When Cs₂Pt₃Te₄ in Fmmm is calculated with r2SCAN, the length of lattice vector a is 7.035 Å, the lattice constant b is 12.19 Å, the c-axis lattice parameter is 14.57 Å, the ρ is 7.234 g/cc, the mean NN distance is 2.941 Å and the separation of the closest pair of atoms is 2.635 Å.
We ran r2SCAN on AgAlGeO4 in I-4 and found that its length of lattice vector a is 5.059 Å and its c-axis lattice parameter is 7.826 Å.
We ran r2SCAN on a chlorine atom occupying a selenium lattice site (site 1 of 2) in Sc₅SbSe₄ in C2/m (substitution level 1/12) and found that its length of lattice vector a is 6.815 Å, its lattice constant b is 19.69 Å, its c-axis lattice parameter is 3.920 Å, its ⟨d⟩ from the doped site to its 6 NNs is 2.991 Å and its atomic volume change ΔΩ/Ω0 is 0.460 %.
When a nitrogen atom occupying a phosphorus lattice site (site 2 of 2) in Hg₂Ge₂P₃As in C2 (substitution level 1/12) is calculated with r2SCAN, the length of lattice vector a is 12.24 Å, the lattice constant b is 5.729 Å, the c-axis lattice parameter is 5.821 Å, the ⟨d⟩ from the doped site to its 4 NNs is 2.296 Å and the atomic volume change ΔΩ/Ω0 is -2.215 %.
We ran r2SCAN on a gold atom occupying a platinum lattice site in Nb₂PtSi₂ in P4/mbm (substitution level 1/6) and found that its length of lattice vector a is 6.394 Å, its c-axis lattice parameter is 3.717 Å, its ⟨d⟩ from the doped site to its 4 NNs is 2.557 Å and its atomic volume change ΔΩ/Ω0 is 0.524 %.
When an indium atom occupying an arsenic lattice site in Cs₂RbAsF₆ in Fm3̄m (substitution level 1/4) is calculated with r2SCAN, the length of lattice vector a is 9.440 Å, the ⟨d⟩ from the doped site to its 6 NNs is 2.077 Å and the atomic volume change ΔΩ/Ω0 is 0.273 %.
We ran r2SCAN on a lithium atom occupying a tin lattice site (next to 3 S and 3 Te) in SnGe₂STe₂ in Pm (substitution level 1/4) and found that its length of lattice vector a is 7.958 Å, its lattice constant b is 4.078 Å, its c-axis lattice parameter is 10.13 Å and its atomic volume change ΔΩ/Ω0 is -4.297 %.
We ran PBEsol on ordered PtGe₀.₅Si₀.₅ in Pmma and found that its length of lattice vector a is 4.898 Å, its lattice constant b is 4.902 Å and its c-axis lattice parameter is 5.009 Å.
When ordered W₂.₅Mo₀.₅Al in P4̄m2 is calculated with r2SCAN, the length of lattice vector a is 4.978 Å, the c-axis lattice parameter is 4.946 Å, the ρ is 14.49 g/cc, the mean NN distance is 2.554 Å and the average distance from Al to its 12 nearest neighbors is 2.777 Å.
We ran r2SCAN on Mn substituting for Nb in Nb2Pd9Sb in P4/mmm (1 in 4) and found that its length of lattice vector a is 3.961 Å, its c-axis lattice parameter is 11.92 Å, its ⟨d⟩ from the doped site to its 12 NNs is 2.784 Å and its atomic volume change ΔΩ/Ω0 is -0.868 %.
We ran r²SCAN+rVV10 on a nickel atom occupying a sulfur lattice site in β-GaS in P6₃/mmc (substitution level 1/16) and found that its length of lattice vector a is 3.572 Å, its c-axis lattice parameter is 14.84 Å, its ⟨d⟩ from the doped site to its 3 NNs is 2.380 Å and its atomic volume change ΔΩ/Ω0 is -4.817 %.
When PtInF₆ in P1̄ is calculated with r2SCAN, the length of lattice vector a is 5.053 Å, the lattice constant b is 5.128 Å and the c-axis lattice parameter is 5.616 Å.
When Pd6Au5Al in Immm is calculated with r2SCAN, the length of lattice vector a is 4.330 Å, the lattice constant b is 6.893 Å, the c-axis lattice parameter is 12.80 Å, the ρ is 14.35 g/cc, the mean NN distance is 2.660 Å and the separation of the closest pair of atoms is 2.571 Å.
We ran r2SCAN on an aluminum atom occupying a germanium lattice site in Ga₂Ge₂O₇ in C2/m (substitution level 1/6) and found that its length of lattice vector a is 6.099 Å, its lattice constant b is 8.446 Å, its c-axis lattice parameter is 4.882 Å, its ⟨d⟩ from the doped site to its 4 NNs is 1.780 Å and its atomic volume change ΔΩ/Ω0 is -0.355 %.
We ran HSE06 on CaMgAsO4F in C2/c and found that its length of lattice vector a is 6.723 Å, its lattice constant b is 8.949 Å and its c-axis lattice parameter is 7.119 Å. In the lab, it shows a = 6.683, b = 8.95 Å (X-ray diffraction, on the paper's own axes).
When a mercury atom occupying a sodium lattice site (site 2 of 2) in Na₂TaBiO₆ in R3 (substitution level 1/8) is calculated with r2SCAN, the length of lattice vector a is 5.597 Å and the atomic volume change ΔΩ/Ω0 is 1.891 %.
When a lithium atom occupying a silver lattice site (next to 2 Ag and 10 Au) in Au₁₃Ag₃ in Amm2 (substitution level 1/6) is calculated with r2SCAN, the length of lattice vector a is 8.292 Å, the lattice constant b is 8.230 Å, the c-axis lattice parameter is 8.153 Å, the ⟨d⟩ from the doped site to its 12 NNs is 2.874 Å and the atomic volume change ΔΩ/Ω0 is -0.630 %.
When a nitrogen atom occupying an oxygen lattice site (next to 2 La, 1 Lu and 1 Y) in La₃Y₂LuO₉ in P3m1 (dopant: N, 3.7%) is calculated with HSE06, the length of lattice vector a is 6.113 Å, the c-axis lattice parameter is 9.448 Å, the ⟨d⟩ from the doped site to its 4 NNs is 2.421 Å and the atomic volume change ΔΩ/Ω0 is 0.555 %.
When a lanthanum atom occupying a cerium lattice site in CsCeCuS₃ in Cmcm (substitution level 1/6) is calculated with PBEsol, the length of lattice vector a is 4.011 Å, the lattice constant b is 15.02 Å, the c-axis lattice parameter is 10.45 Å, the ⟨d⟩ from the doped site to its 6 NNs is 2.819 Å and the atomic volume change ΔΩ/Ω0 is 1.290 %.
When an iron atom occupying an iridium lattice site (5-fold site) in Ir₅Ge₇ in I4mm (substitution level 1/15) is calculated with r2SCAN, the length of lattice vector a is 8.004 Å, the c-axis lattice parameter is 6.099 Å, the ⟨d⟩ from the doped site to its 5 NNs is 2.322 Å and the atomic volume change ΔΩ/Ω0 is -1.210 %.
We ran r2SCAN on BeZnTe₂ in I4̄2d and found that its length of lattice vector a is 5.902 Å and its c-axis lattice parameter is 11.68 Å.
When an antimony atom occupying a tin lattice site in Ba₂Ir₂SnSi in P4mm (substitution level 1/4) is calculated with PBEsol, the length of lattice vector a is 4.215 Å, the c-axis lattice parameter is 9.594 Å, the ⟨d⟩ from the doped site to its 4 NNs is 2.615 Å and the atomic volume change ΔΩ/Ω0 is 7.273 %.
We ran r2SCAN on a niobium atom occupying an aluminum lattice site in L10 MnAl (dopant: Nb, 12.5%) and found that its length of lattice vector a is 3.051 Å, its c-axis lattice parameter is 3.070 Å, its ⟨d⟩ from the doped site to its 12 NNs is 2.788 Å and its atomic volume change ΔΩ/Ω0 is 6.720 %.
We ran r²SCAN+D3(BJ) on HfVSe4 in P21/m and found that its length of lattice vector a is 8.678 Å, its lattice constant b is 3.580 Å, its c-axis lattice parameter is 8.806 Å, its ρ is 6.620 g/cc, its mean NN distance is 2.543 Å and its lattice angle β of the conventional cell is 90.26 °.